SrCaVO4 (space group I4mm), +4.5% shear strain between [001] and [110]; MACE-MPA-0 (machine-learned potential); strain-induced change in total energy 5.048 meV per atom; tangential stress 2.774 GPa
IrPtCoAl3 (space group P4mm), +0.8% uniaxial strain along [100]; LDA; N(E) within ~0.2 eV of E<sub>F</sub> 0.406 states/eV per atom
CdHgSeTe (space group Pmm2, No. 25), (001)-plane biaxial strain: -2%; PET-OMat-S (machine-learned potential); volume 33 A^3/atom
Al<sub>4</sub>InN<sub>6</sub>Sc (space group P3m1, No. 156); PBEsol; E<sub>f</sub> -1.2 eV/atom
Pt2Cu (space group I4/mmm); MACE-MPA-0 (machine-learned potential); volume 14 A^3/atom
2H-GeSi; PBE; calculated minimum direct band gap 0.373 eV
C<sub>2</sub>SiW (space group P3m1, No. 156); r2SCAN; N(E) within ~0.4 eV of E<sub>F</sub> 0.311 states/eV per atom
Ca<sub>6</sub>CoNiO<sub>12</sub>Ti<sub>2</sub> (space group R32, No. 155); PBE; net magnetic moment μ 0.2 μB/atom
EuGaLi (space group P6<sub>3</sub>mc, No. 186); PBE+U; volume 25 A^3/atom
AgAl<sub>6</sub>AuHf<sub>4</sub> (space group C2/m, No. 12), +2% biaxial (001) strain at constant perpendicular cell length; PBEsol (remark: doubtful); strain-induced change in total energy 13.22 meV per atom
AgLi<sub>3</sub>Mn<sub>3</sub>O<sub>6</sub> (space group P1, No. 1); PBE+U; volume 12 A^3/atom
O<sub>6</sub>PbSnTi<sub>2</sub> (space group P4/mmm, No. 123); PBEsol; lowest optical-branch frequency at the BZ center (negative for an imaginary mode) -176.1 1/cm
Na2Cu4S3 (space group C2/m); SevenNet-0 (machine-learned potential); volume 17 A^3/atom; vs observed: volume 16.50 Å³/atom (diffraction)
Ca<sub>3</sub>Si<sub>8</sub>Sr (space group C222, No. 21), -3.6% [010] uniaxial strain; PBEsol; volume 20 A^3/atom
Al<sub>2</sub>LiRh (space group Fm-3m, No. 225), +2% biaxial (001) strain at constant perpendicular cell length; PBEsol (remark: without LO-TO splitting); ω<sub>max</sub>(Γ) 434 1/cm
BiSb<sub>3</sub>Se<sub>2</sub>Te<sub>4</sub>, two-dimensional structure; PBE; electron affinity 4.5 eV